DFT results

| Compound | Space group | Case | Method | Remark | Result | lab value |
|---|---|---|---|---|---|---|
| In2GaAs3 | P3m1 | (11-20) surface, 4.2 Å film | HSEsol | - | electron affinity 3.44 eV | - |
| (001)-oriented orthorhombic barium iodide surface | - | 10.8 Å thick film | GGA-PBE | - | ionization energy 6.62 eV | - |
| WMoSi$_{4}$ | P2$_{1}$/m, monoclinic | neutral O$_{\mathrm{i}}$ defect, 24 atoms per supercell | GGA-PBE | - | density of states within about 0.4 eV of the Fermi level 0.174 states/eV per atom | - |
| Sc2InAlN4 | C2/m | (010) surface, 6.4 Å film | GGA-PBE | - | surface energy 1.92 J/m2 | - |
| (11$\bar{2}$0)-oriented CdSiCTe surface | P3m1, trigonal | 5.8 Å thick film | GGA-PBEsol | - | ionization energy 4.55 eV | - |
| Ga5Al3Se8 | P3m1 | neutral Al vacancy (site 1 of 3), 48-atom cell, from the pure elements | MACE-MPA-0 (machine-learned potential) | doubtful: it includes the strain energy of another functional's geometry | formation energy 1.87 eV | - |
| (11$\bar{2}$0)-oriented MgZnO$_{2}$ surface | R3m, rhombohedral | 4.9 Å thick film | GLLB-SC | - | calculated smallest direct gap 5.072 eV | MgZnO2 (alloy, P63mc): band gap 4.5 eV (film) |
| Pb$_{5}$S$_{3}$Te$_{2}$ | R$\bar{3}$m, rhombohedral | - | PET-MAD-S 1.6 (machine-learned potential) | - | formation energy -0.61 eV/atom | - |
| CsHfBr$_{3}$ | P6$_{3}$/mmc, hexagonal | - | PET-OMat-S (machine-learned potential) | - | formation energy -1.39 eV/atom | - |
| CdZnSSe | P3m1, trigonal | In$_{\mathrm{Zn}}$ defect (site 3 of 3), 1-in-9 replacement | GGA-PBEsol | doubtful: the moment doesn't fit the electron count, so bands are partly filled on this k-mesh | calculated gap between filled and empty levels 0.000 eV | - |
| InGa$_{3}$P$_{4}$ | R3m, rhombohedral | - | GGA-PBEsol | - | calculated widest gap near the Fermi level 1.007 eV; calculated gap between filled and empty levels 1.007 eV | - |
| (100)-oriented monoclinic GaAlO$_{3}$ surface | - | 17.3 Å thick film | HSE06@PBE | - | electron affinity 2.90 eV | - |
| SiGe5N8 | I-4 | - | GGA-PBE | - | density 5.294 g/cm³; mean distance to the nearest neighbour 1.819 Å; lattice constant a 6.830 Å; lattice constant c 6.767 Å; mean distance from Ge to its 4 nearest neighbours 1.862 Å; mean distance from Si to its 4 nearest neighbours 1.765 Å | - |
| (001)-oriented ZrNb surface | P2$_{1}$/m, monoclinic | 22.6 Å thick film | GGA-PBEsol | - | density of states within about 0.2 eV of the Fermi level 1.385 states/eV per atom | - |
| HfSTe | P3m1, trigonal | 2D slab, 4 layers thick | PBE+D3(BJ) | doubtful | work function 4.64 eV | - |
| CoNi$_{3}$Si$_{8}$ | Pmmm, orthorhombic | neutral B$_{\mathrm{i}}$ defect, 24 atoms per supercell | DFT-LDA | - | largest shift of a host atom 0.413 Å | - |